Simulation summary

## Ga2LiCo3 [P4/mmm]
HSE06 results
remark: doubtful
atomic volume: 13 Å³ per atom

## TaInO4 [C2]
r²SCAN results
atomic volume: 12 Å³ per atom
expt.: TaInO4 (P2/c): volume = 11.98 Å³/atom (diffraction)

## VNaF4 [P21/c]
PET-OMat-S (machine-learned potential) results
atomic volume: 14 Å³ per atom

## Pt3Te2 [R32]
r²SCAN results
atomic volume: 21 Å³ per atom